{"formula": "amorphous InGaZnO4 generated with a cooling rate of 270 K/ps", "case": "Zn atom (neighbours O at 1.91, 1.96, 1.99 and 2.03 Å; nearest metal Zn at 3.05 Å), quenched structure 6, no defects", "xc": "DFT-r2SCAN", "remark": "not checked against measurements; a learned potential made the glass", "ΔEB(Zn 1s, initial state) with respect to the pristine-film Zn average [eV]": -0.58}
{"formula": "decomposition of surface-bound CO2 to surface-bound CO and oxygen adatom on Rh(211)", "xc": "rev-vdW-DF2", "remark": "this method missed its lab check", "energy barrier for the surface reaction from the adsorbed initial state [eV]": 0.61, "TS energy vs. gas-phase reactant [eV]": -0.08}
{"formula": "2-atom Mo cluster on TiN(111) terminated by a complete NH layer at the positions of the next N layer", "case": "lowest-energy 3D or upright configuration", "xc": "r²SCAN+rVV10", "remark": "an idealized termination", "minimum intra-cluster Mo-Mo bond length [Å]": 2.19, "d_min(N_surf) [Å]": 2.00, "cluster charge by Bader (QTAIM) partitioning [e]": 0.94, "Hirshfeld-partitioned net spin moment on the supported cluster [μ_B]": 2.7, "metal–support adhesion energy of the whole cluster, with the free cluster held in its adsorbed shape (positive if bound) [eV]": 2.65}
{"formula": "m-zirconia", "case": "complex formed by a magnesium-for-zirconium substitution and a missing oxygen atom, q = 0, 3-fold coordinated O site, host O–Zr bond lengths 2.05–2.16 Å", "xc": "DFT-r2SCAN", "remark": "such values missed their lab check", "initial-state ΔEB(O 1s) w.r.t. perfect crystal (one atom at r = 3.2 Å from defect center, higher-valued of 2 site types at this r) [eV]": 0.08, "O 1s initial-state CLS (binding-energy scale, perfect-crystal reference) of one atom at a distance of 3.4 Å from the defect centre [eV]": 0.15, "initial-state O 1s core-level binding-energy shift relative to the perfect crystal (single atom 3.5 Å from the defect center, lower value of the 2 inequivalent sites at that distance) [eV]": 0.01, "initial-state ΔEB(O 1s) w.r.t. perfect crystal (one atom at r = 3.5 Å from defect center, higher-valued of 2 site types at this r) [eV]": 0.31, "O 1s initial-state CLS (binding-energy scale, perfect-crystal reference) of one atom at a distance of 3.6 Å from the defect centre [eV]": 0.17, "O 1s initial-state CLS (binding-energy scale, perfect-crystal reference) of one atom at a distance of 3.7 Å from the defect centre [eV]": 0.09}
{"formula": "amorphous InGaZnO_x (In/Ga/Zn molar ratio 3/1/1)", "case": "Zn atom (bonded to 4 O; 3.67 Å from the defect) at an O vacancy holding one H (charge -1; as H on metal; the missing O was bonded to 2 In and 1 Zn; nearest metals In at 1.6 Å, In at 2.1 Å, In at 2.2 Å, Zn at 2.6 Å and Zn at 3.1 Å)", "xc": "DFT-r2SCAN", "remark": "such values missed their lab check; a learned potential made the glass; it may ionize in a larger cell; metals trap two of the electrons, and in HSE06 such forms are almost never as stable as charge +1", "QCC C_Q for Zn-67 [MHz]": 19.4, "EFG tensor asymmetry": 0.72}
{"formula": "HfO2 (hafnium oxide)", "sg": "Pca21", "case": "magnesium-for-hafnium substitution, lowest-energy configuration for each charge state", "xc": "DFT-r2SCAN", "remark": "not checked against measurements", "relaxation volume (charge state -2, electron reservoir at the VBM) [Å^3]": 2.4, "relaxation volume at charge -2, Fermi level at the bottom of the conduction band [Å^3]": -1.1, "strain derivative of the defect formation energy, dE_f/dε, for biaxial tension in the (001) plane, q = -2, EF at the VBM [meV/%]": -20, "formation energy change per unit tensile strain under [100] uniaxial stress, q = -2, EF at the valence band maximum [meV/%]": 28}
{"formula": "Tc + Tl system (two neutral atoms in free space)", "case": "energy: CM frame, scattering: classical, potential: repulsive part, state: lowest found", "xc": "scalar-relativistic r²SCAN", "remark": "not checked against measurements", "transport cross section at 100 eV [Å²]": 5.63, "transport cross section at 300 eV [Å²]": 3.61, "transport cross section at 1000 eV [Å²]": 2.08, "transport cross section at 3000 eV [Å²]": 1.17}
{"formula": "dimerized Ge(100)-(2×1) with one terminal Ge-H bond per dimer atom", "case": "etch step (*Ge)2(*GeH)GeF + HF(g) + NH3(g) → (*Ge)2GeF2 + *GeH2 + NH3(g) (HF breaking the Ge-Ge dimer bond, with NH3 as the proton's relay), periodic slab with a lateral area of 1.28 nm²", "xc": "transition-state theory on HSE06-D3(BJ)//r²SCAN+rVV10 with a ωB97M-V cluster correction", "remark": "r2SCAN+rVV10 missed its lab check on barriers", "log10 of the forward rate constant (s⁻¹) at 25 °C, starting from the adsorbed reactant": -1.0, "log10 of the forward rate constant (s⁻¹) at 250 °C, starting from the adsorbed reactant": 4.7, "log10 of the forward rate constant (s⁻¹) at 600 °C, starting from the adsorbed reactant": 7.6}
{"formula": "amorphous InGaZnO_x (In/Ga/Zn molar ratio 4/2/3)", "case": "In atom (bonded to 6 O at 2.04 to 2.49 Å), quenched structure 1, no defects", "xc": "LAK on r²SCAN geometries", "remark": "such values missed their lab check, which had only other elements; a learned potential made the glass", "¹¹⁵In quadrupolar coupling constant C_Q [MHz]": -211}
{"formula": "Si (silicon)", "case": "rhodium at an interstitial site, net magnetization 2 μB (q = +1), 1 μB (q = 0)", "xc": "DD-r²SCAN", "remark": "from an extrapolated curve; such barriers missed their lab check, and real ones can be far lower", "Eb,p (classical, CC diagram, q = 0 before capture) [eV]": 0.04}
{"formula": "gas-phase reaction ZrPh(OMe)3 → Zr(OMe)3 + Ph", "xc": "a collision-limit estimate on PBE0-D3(BJ)", "remark": "not checked against measurements", "upper limit of log10 k∞ (k∞ in s⁻¹) at 200 °C": -16.8, "upper limit of log10 k∞ (k∞ in s⁻¹) at 300 °C": -10.5, "upper limit of log10 k∞ (k∞ in s⁻¹) at 400 °C": -6.0}
{"formula": "bare ruthenium(0001)", "case": "reaction HfCl4 → HfCl3* + Cl* at a full inhibitor layer of hexafluoroacetylacetone (enol) (bound by Hhfac → C5HO2F6* + ½ H2; 2.5 per nm²), less one molecule per cell,, lateral cell area: 1.57 nm²", "xc": "optB88-vdW//r²SCAN+rVV10", "remark": "not checked against measurements", "ΔETS (vs. separated reactants) [eV]": -2.03, "activation barrier from the adsorbed state [eV]": 0.37, "ΔETS, inhibited minus uninhibited surface, each at its best site [eV]": 0.22, "adsorbed-product state energy with respect to the isolated reactants [eV]": -2.35}
{"formula": "amorphous oxide of In and Zn in the atomic ratio 1:2", "case": "Zn atom (bonded to 4 O; 2.18 Å from the defect) at an O vacancy (charge +2; the missing O was bonded to 3 In and 2 Zn; nearest metals Zn at 2.2 Å, In at 2.4 Å, In at 2.4 Å, Zn at 2.4 Å and In at 2.6 Å)", "xc": "DFT-r2SCAN", "remark": "such values missed their lab check; a learned potential made the glass", "QCC C_Q for Zn-67 [MHz]": -12.5, "EFG tensor asymmetry": 0.89}
{"formula": "Al-site Mo at the [1-10] symmetric tilt Σ3 (111) grain boundary in CsCl-type NiAl", "case": "one impurity atom per 0.57 nm²", "xc": "DFT-PBEsol", "remark": "not checked against measurements", "free-surface minus interface segregation energy per solute atom (Rice-Wang, negative = embrittling), with the most stable site on either fracture surface [eV]": 0.03}
{"formula": "RhSi", "sg": "Pnma", "case": "(011) surface, outer planes as cut: Rh2/Si2/Si2/Rh2 at depths of 0.0/0.7/1.8/2.5 Å, axes: 5.6 × 3.1 × 6.4 Å", "xc": "optB88-vdW//rev-vdW-DF2", "remark": "not checked against measurements", "vacuum work function [eV]": 4.7}
{"formula": "amorphous SiO2 slab bearing 4.1 OH per square nanometer of surface", "case": "band of the skeletal bend at CH bonded to two C and Hf (mixed with the bend of CH bonded to two C and Hf; skeletal bend at Hf bonded to five C, N and two O; 2 modes per cell) at the reacting site after the step O-H* + O-Hf(C5H5)(NMe2)2* → (O)2Hf(C5H5)(NMe2)* + HNMe2 (earlier: HfCp(NMe2)3 binds at O-H and loses NMe2 as HNMe2), lateral cell size 1.5 nm²", "xc": "DFT-PBEsol", "remark": "not checked against measurements; one small patch, and a learned potential made the glass; the product may have lower forms; rough, from few k-points", "IIR per cell (in-plane, x + y) [km/mol]": 8.3}
{"formula": "polar orthorhombic (Pca21) ZrO2 with Ba on 3.12% of the cation sites and compensating vacancies on 1.56% of the O sites", "case": "(001) film at -1% biaxial strain, one quasi-random Zr31BaO63 cell, single domain, axis 1 the long one and 3 along the polarization as counted from fluorite", "xc": "r²SCAN+rVV10", "remark": "not checked against measurements", "piezoelectric stress coefficient e33 [C/m²]": -1.34, "piezoelectric stress coefficient e31 [C/m²]": -1.20, "piezoelectric stress coefficient e32 [C/m²]": -2.04, "piezoelectric stress coefficient e15 [C/m²]": -0.16, "piezoelectric stress coefficient e24 [C/m²]": 0.70}
{"formula": "RuH2(ads) on RuAl(100) with Al termination", "xc": "optB88-vdW//rev-vdW-DF2", "remark": "the same calculation in rev-vdW-DF2 missed its lab check", "formation energy using bulk ruthenium and the gas-phase H2 molecule as references [eV]": -0.04}
{"formula": "gaseous Fe(acac)2⁺", "case": "sextet, cation of: bis(acetylacetonato)iron", "xc": "ωB97X-D3(BJ)", "Hirshfeld partial charge on iron [e]": 0.72, "Hirshfeld charge on each acetylacetonato ligand [e]": 0.14, "Hirshfeld spin population on the Fe atom": 4.16, "Hirshfeld spin population on each acetylacetonato ligand": 0.42}
{"formula": "elementary step Al(C2H5)3* + RhCl(CO)2* → Al(C2H5)3Cl* + Rh(CO)2* on Al/Rh-terminated RhAl(110)", "xc": "r²SCAN+rVV10//rev-vdW-DF2", "remark": "the same calculation in rev-vdW-DF2 missed its lab check; a lower path, on which other bonds change too, may exist", "activation energy relative to the separately adsorbed reactants [eV]": 0.36}
{"formula": "amorphous-phase In2O3", "case": "O atom (bonded to 4 In; 2.89 Å from the defect) at an O vacancy (charge +2; the missing O was bonded to 3 In; nearest metals In at 2.1 Å, In at 2.5 Å, In at 3.3 Å, In at 3.4 Å and In at 3.5 Å)", "xc": "DFT-r2SCAN", "remark": "not checked against measurements; a learned potential made the glass; includes a lasting rearrangement of the glass; without the cell's charged background, about 0.2 eV higher per unit of positive charge; with the core hole its sign may differ", "ΔEB(O 1s, initial state) with respect to the pristine-film O average [eV]": 0.42, "initial-state O 1s core-level shift (CLS) from the same atom's binding energy in the pristine structure [eV]": 0.46}
{"formula": "wurtzite beryllium oxide", "case": "germanium-for-beryllium substitution", "xc": "r²SCAN with HSE06 band edges", "remark": "the host's gap may be too narrow", "(1-/0) level relative to the valence band maximum [eV]": 7.47, "(1-/0) level's depth below the conduction band minimum [eV]": 2.09, "(2-/1-) level relative to the valence band maximum [eV]": 7.86, "(2-/1-) level's depth below the conduction band minimum [eV]": 1.70}
{"formula": "ReSiZr", "sg": "P-62m", "xc": "DFT-r2SCAN", "lattice constant a [Å]": 6.973, "length of lattice vector c [Å]": 3.423, "measured": "c = 3.457 Å"}
{"formula": "the gas-phase dissociative electron attachment e⁻ + TaH2F2 → TaHF2 + H⁻", "xc": "ωB97M-V//ωB97X-D3(BJ)", "remark": "not checked against measurements; a ground state's spin is unsure", "0 K thermochemical limit for the reaction [eV]": 2.33}
{"formula": "Si-terminated IrSi(011) slab (axes b < a < c) carrying adsorbed SiH2F", "xc": "RPBE//rev-vdW-DF2", "remark": "the same calculation in rev-vdW-DF2 missed its lab check; some starts fell apart, so it may be short-lived", "E_f [HF(g)/SiH4(g)/H2(g) reference] [eV]": -2.01}
{"formula": "bare α-Al2O3(0001)", "case": "surface Al atom (bonded to 3 O and H; 0.3 Å above the adsorbate-free surface's top heavy atom) beside intact adsorbed SiHMe3, coverage 0.73 per nm²", "xc": "r²SCAN+rVV10", "remark": "at best metastable, as a reacted form is lower", "Al-O bond distance [Å]": 1.71, "Al-H bond distance [Å]": 1.79}
{"formula": "solute Ru at a Σ = 3 (110) twist boundary in BCC Mo", "case": "segregation site: most open Mo, boundary area per solute atom = 0.84 nm²", "xc": "DFT-r2SCAN", "remark": "this method missed its lab check", "E_seg vs. substitutional solute in bulk Mo (E_seg < 0: segregation favored) [eV]": -0.36}
{"formula": "β-Si3N4(0001) with 6.0 OH and 6.0 NH per nm²", "case": "bis(cyclopentadienyl)dimethylhafnium adsorbed, 1.50 nm² cell, gas at 10 Pa", "xc": "transition-state theory on rev-vdW-DF2//r²SCAN+rVV10", "remark": "not checked against measurements; the slab has a lower form", "log10(θ) at adsorption-desorption equilibrium for the intact molecule, 250 °C, reactions ignored": -9.1}
{"formula": "B + Hf system (two neutral atoms in free space)", "case": "most stable electronic state found", "xc": "scalar-relativistic r²SCAN", "energy spacing of the two most stable electronic configurations identified at an interatomic distance of 0.8 Å [eV]": 0.22, "energy spacing of the two most stable electronic configurations identified at an interatomic distance of 0.9 Å [eV]": 0.09, "energy spacing of the two most stable electronic configurations identified at an interatomic distance of 1 Å [eV]": 0.32, "energy spacing of the two most stable electronic configurations identified at an interatomic distance of 1.1 Å [eV]": 0.54, "energy spacing of the two most stable electronic configurations identified at an interatomic distance of 1.2 Å [eV]": 0.92, "energy spacing of the two most stable electronic configurations identified at an interatomic distance of 1.5 Å [eV]": 0.65}
{"formula": "capture of a free electron by vapor-phase AsO(OH) with dissociation to AsO⁻ + OH", "xc": "r²SCAN-D4//ωB97X-D3(BJ)", "remark": "not checked against measurements", "0 K thermochemical limit for the reaction [eV]": 2.43}
{"formula": "zinc-blende GeSi", "sg": "F-43m", "case": "Mn on Ge's site, ordered model, neutral, 3 unpaired electrons, 1e20 defects/cm³", "xc": "PBEsol (partly with r²SCAN force constants) + T-matrix and Boltzmann transport", "remark": "the same calculation in r2SCAN missed its lab check; leaves out scattering by the defect's spin or reorientation; rough, as its electronic state depends on the k-points; the real, disordered material conducts heat much less well", "suppression of the phonon thermal conductivity at room temperature [%]": 77, "added lattice thermal resistivity Δ(1/κL) at room temperature [m K/kW]": 30}
{"formula": "He + Be system (two neutral atoms in free space)", "case": "lowest state found, referenced to the free atoms", "xc": "scalar-relativistic LDA", "remark": "not checked against measurements", "interaction energy at a separation of 1.2 Å [eV]": 2.363, "interaction energy at a separation of 1.3 Å [eV]": 1.875, "interaction energy at a separation of 1.4 Å [eV]": 1.514, "interaction energy at a separation of 1.5 Å [eV]": 1.229, "interaction energy at a separation of 1.6 Å [eV]": 0.994, "interaction energy at a separation of 1.8 Å [eV]": 0.633}